DFT results

ordered ZnGa0.5Al1.5O4 (R-3m, rhombohedral); WC; computed direct gap Eg,dir: 3.510 eV
CdPbSSe (R3m); PET-OMat-S+D3(BJ) (machine-learned potential) (remark: without LO-TO splitting); highest-frequency Γ mode without LO–TO splitting: 236 1/cm
TiNb2CN2 (P3m1); r2SCAN meta-GGA; cell volume per atom: 10.5 Å3/atom
PbHg4S5 (Imm2), -2% biaxial strain in the (100) plane; DFT-LDA; computed direct gap Eg,dir: 1.052 eV
Ru5Pt3 (P-6m2, hexagonal), +1% equibiaxial strain in (0001); r2SCAN meta-GGA; out-of-plane strain ε⊥ for the (0001) orientation: -0.823 %
LiLaVAs2 (Pmmm, orthorhombic), (100) biaxial strain, ε∥ = +3.6%, ε⊥ = 0; DFT (PBEsol); average distance from each atom to its closest neighbor: 2.717 Å; minimum first-shell coordination distance d_min of As: 2.559 Å; maximum distance from As to its first-shell neighbors: 3.261 Å
Co2HfSi2 (I4/mmm, tetragonal); DFT (PBE); D(E) averaged from about 0.2 eV below to about 0.2 eV above EF: 0.527 states/eV per atom
alpha-quartz SiO2; HSEsol; computed bandgap energy: 7.57 eV; vs experimental value: band gap 9.0 eV (quartz, approximate)
MnFeCoNi (P2/m, monoclinic), -2.25% equibiaxial strain in (001); MACE-MPA-0 (machine-learned potential); cell volume per atom: 10.8 Å3/atom
Pb2TiSnO6 (Pmm2, orthorhombic); DFT (PBE); cell volume per atom: 13.8 Å3/atom
TaRu (P4/mmm), +1.2% uniaxial strain along [100]; WC; cell volume per atom: 15.7 Å3/atom; vs experimental value: unstrained TaRu (P4/mmm): volume 15.79 Å³/atom (diffraction)
PbRu2SnO6 (P4/mmm); DFT (PBEsol) (remark: doubtful); DOS at the Fermi level: 0.472 states/eV per atom; highest spin moment of any atom: 0.843 μ_B